DFT results

AlBN2 [P3m1], Si-for-Al substitution (Si_Al), sublattice concentration 1/9 / PBEsol / lattice parameter along the a axis: 2.834 angstrom / lattice constant c: 4.683 angstrom / average distance from the impurity site to the 4 nearest atoms: 1.744 angstrom / atomic volume change ΔΩ/Ω_0: -0.805 %
ScVB2 (010) [P21/m], 6.1 Å thick / r²SCAN+rVV10 / vacuum work function: 3.68 eV
TaSiC2 [P63mc] / PET-OMat-S (machine-learned potential) / formation energy: 0.08 eV/atom
lanthanum oxyselenide [P-3m1] / PBEsol / lattice parameter along the a axis: 4.050 angstrom / lattice constant c: 7.097 angstrom [experiment: a = 4.07, c = 7.124 Å (diffraction)]
Cd2SSe [Cm], neutral S interstitial, 36-atom cell, from the pure elements / PBEsol / E_form: 1.14 eV
gallium(II) sulfide [P-6m2], 2D sheet, 1 monolayer / revPBE / E_vac − E_CBM: 3.58 eV
rhombohedral graphite (carbon) [R-3m], neutral C vacancy (V_C), biaxially strained by -0.75% in the (0001) plane, supercell of 32 atoms, pure-element chemical potentials / LDA (remark: doubtful: it includes the strain energy of another functional's geometry) / E_form: 8.23 eV [experiment: C (graphite, P63/mmc): vacancy formation energy = 7 eV (experimental estimate)]
NbWMo (11-20) [P3m1], 6.7 Å thick / r2SCAN / electronic density of states near the Fermi level (within about 0.2 eV): 0.885 states/eV per atom
PdNiSi2 (010) [Pmc21], 17.8 Å thick / PBE / surface energy per unit area: 1.70 J m⁻²
MgHgI4 [P21/m], 2D sheet, thickness of 2 layers / LDA / calculated minimum direct band gap: 1.669 eV
NaMnAs [P4/nmm] / PBE / calculated width of the largest electronic gap close to E_F: 0.276 eV / calculated occupied-unoccupied gap: 0.276 eV
IrAl3 [P63/mmc] / LDA / electronic density of states near the Fermi level (within about 0.2 eV): 0.233 states/eV per atom
CuPt-ordered InAlP2 [R3m] / GFN1-xTB (tight binding) / cell volume per atom: 23.8 Å3/atom
BiInSb2Te6 [Cm], 2D sheet, thickness of 2 layers / PBE+D3(BJ) / avg. NN distance r_NN: 2.998 angstrom / thickness between the outermost atoms: 17.43 angstrom / mean interlayer distance: 10.01 angstrom
MgZnSe2 [P3m1] / PBEsol / static dielectric constant κ: 8.8
ThIr3B2 [P6/mmm], Fe-for-Ir substitution (Fe_Ir), sublattice concentration 1/18 / PBEsol / ΔE_sub: 0.58 eV
B20 AuBe (001), 7.0 Å thick / PBE+SOC / electronic density of states near the Fermi level (within about 0.2 eV): 0.306 states/eV per atom
Pt2Te3 [C2/m], neutral native Pt interstitial (Pt_i), 30-atom supercell / PBE+D3(BJ) / electronic density of states near the Fermi level (within about 0.4 eV): 0.344 states/eV per atom
Cu2InAlO4 [R-3m], neutral Al vacancy (V_Al), 32-atom cell, chemical potentials of the pure elements / SevenNet-0 (machine-learned potential) / E_form: 8.21 eV
NiAs-type PtSn [P63/mmc], (11-20) surface, 8.2 Å film / revPBE / electronic density of states near the Fermi level (within about 0.2 eV): 0.593 states/eV per atom
Ge5Si3 [P3m1], Sb-for-Ge substitution (Sb_Ge) (site 4 of 10), 3.33% Sb-doped / r2SCAN / calculated width of the largest electronic gap close to E_F: 0.335 eV / calculated occupied-unoccupied gap: 0.000 eV
Bi2Sb2Se3Te3 [C2/m], sheet, 1 layer / PBE+D3(BJ) / avg. NN distance r_NN: 2.900 angstrom / thickness between the outermost atoms: 7.277 angstrom / lattice parameter along the a axis: 4.187 angstrom / cell length b: 7.257 angstrom
Ag2GaSn (11-20) [P-6m2], 4.8 Å thick / PBE / avg. NN distance r_NN: 2.753 angstrom / distance between the top and bottom atomic planes of the slab: 3.274 angstrom / minimum atomic pair distance r_min: 2.689 angstrom
cadmium tin phosphide [R3m], Ag-for-Cd substitution (Ag_Cd), sublattice concentration 1/7 / PET-MAD-S 1.6 (machine-learned potential) / ΔE_sub: 1.06 eV